Compound & Space group & System & Method & Remark & Result & experiment \\
\hline
ZrSe3 & P21/m & - & HSEsol & - & enthalpy of formation -1.26 eV per atom & - \\
Fe1 La4 Sb2 Se10 & Pbcm, No. 57 & - & PBE0 & - & calculated band-gap energy 2.49 eV & - \\
B2 CsAu & - & - & DFT-HSE06 & - & calculated direct gap E$_g$^dir 2.03 eV & - \\
hcp Dy & P6$_3$/mmc, No. 194 & - & DFT-r2SCAN & - & bulk modulus B 42 GPa & bulk modulus 38.4 GPa \\
ε-FeSi & P213 & - & DFT-PBE & - & bulk modulus B 218 GPa & bulk modulus 168 GPa (B20 cubic, 300 K, high-pressure powder XRD) \\
Au1 Sc1 & Pm$\bar{3}$m, No. 221 & - & SCAN & - & volume 18.9 Å³/atom & volume 19.14 Å³/atom (diffraction) \\
B1 Fe1 O4 Pb1 & Pnma, No. 62 & - & vdW-DF-cx & - & bulk modulus B 79 GPa & - \\
Ca2 N1 & R$\bar{3}$m, No. 166 & - & RPBE & - & bulk modulus B 32 GPa & bulk modulus 48.9 GPa (powder, synchrotron XRD in a diamond anvil cell without pressure medium) \\
Na1 O4 V2 & C2/c, No. 15 & - & vdW-DF3-opt2 & - & local spin moment on V 0.68 μB & - \\
B12 H10 O24 Zn1 & P2$_1$/c, No. 14 & - & DFT-PBE & - & enthalpy of formation -1.94 eV per atom & - \\
Br2 Hg3 Se2 & C2/m, No. 12 & - & r²SCAN0 & - & calculated band-gap energy 3.37 eV & band gap 2.22 eV (direct) \\
Ca1 O3 Sn1 & Pnma, No. 62 & - & MS2 & - & bulk modulus B 152 GPa & bulk modulus 166 GPa (powder, ultrasonic interferometry) \\
Li4GeS4 & Pnma & - & DFT-r2SCAN & - & volume 18.7 Å³/atom & volume 18.59 Å³/atom (diffraction) \\
C2 Gd1 & I4/mmm, No. 139 & - & DFT-PBE & - & volume 14.6 Å³/atom & - \\
perovskite BaSnO$_3$ & - & - & B3LYP & - & unit cell dimension a 4.168 Å & a = 4.1 Å (perovskite) \\
B6 Ca1 & Pm$\bar{3}$m, No. 221 & - & rev-vdW-DF2 & - & isotropic shear modulus 84.4 GPa; orientation-averaged Young's modulus 214 GPa; orientation-averaged Poisson's ratio 0.267; elastic stiffness c11 440 GPa; elastic stiffness c12 9.5 GPa; elastic stiffness c13 9.5 GPa & Young's modulus 451.11 GPa (293 K) \\
AlB2-type TaB$_2$ & - & - & RPBE & - & longitudinal sound velocity 6.74 km s⁻¹; transverse elastic wave velocity 3.96 km s⁻¹; Debye temperature θ$_D$ 618 K & Debye temperature 545 K \\
MgCu2-type GdAl$_2$ & - & - & DFT-PBE & - & local spin moment on Gd 7.17 μB & - \\
alpha-Bi2O2(SeO3) & Aem2 & - & B3LYP & - & volume 17.4 Å³/atom & volume 15.91 Å³/atom (293 K, diffraction) \\
I1 Sb1 Se1 & Pnma, No. 62 & - & DFT-r2SCAN & the highest polar mode's & frequency of the q = 0 transverse optical mode 222 1/cm & - \\
langbeinite-type Tl$_2$Cd$_2$(SO$_4$)$_3$ & - & - & PBE0 & - & volume 15.3 Å³/atom & volume 14.89 Å³/atom (295 K, diffraction) \\
Ag4 O7 V2 & Pbca, No. 61 & r²SCAN-relaxed geometry & G₀W₀@r²SCAN & - & calculated band-gap energy 2.75 eV & - \\
InF3 & R-3c & - & BEEF-vdW & - & calculated band-gap energy 4.08 eV & band gap 8.2 eV \\
AlB2-type CrB$_2$ & - & - & SCAN & - & longitudinal sound velocity 9.74 km s⁻¹; transverse elastic wave velocity 6.15 km s⁻¹; Debye temperature θ$_D$ 1005 K & Debye temperature 690 K (calorimetric, low temperature, acoustic modes only convention, low-temperature heat capacity) \\
zircon-type LuVO4 & I41/amd & - & PBE0 & the highest polar mode's & frequency of the q = 0 transverse optical mode 833 1/cm & - \\
Ag1 I1 & F$\bar{4}$3m, No. 216 & at the r2SCAN+rVV10 geometry & r²SCAN+rVV10 with independent particles and r²SCAN+rVV10's gap & - & electronic contribution to the dielectric constant 5.06 & electronic permittivity 4.72 (zinc blende) \\
monoclinic TaNi$_3$ & - & - & r²SCAN+rVV10, corrected for spin-orbit coupling & - & enthalpy of formation -0.35 eV per atom & - \\
Ba2 Cl2 Cu3 O4 & I4/mmm, No. 139 & - & r²SCAN+D4 & - & enthalpy of formation -1.79 eV per atom & - \\
Bi2 Ge3 O9 & P6$_3$/m, No. 176 & - & DFT-PBE & - & bulk modulus B 37 GPa & - \\
Ag1 La1 Sb2 & P4/nmm, No. 129 & - & HSEsol & - & volume 25.7 Å³/atom & - \\
tetradymite-type Sb$_2$Te$_2$Se & R$\bar{3}$m, No. 166 & - & SCAN & - & volume 31.5 Å³/atom & volume 30.32 Å³/atom (302 K, diffraction) \\
Cs2 Hg3 I8 & Cm, No. 8 & - & BEEF-vdW & - & unit cell dimension a 7.737 Å; cell parameter along the b axis 23.114 Å; cell length c 8.218 Å; angle between the a and c axes 110.50 ° & - \\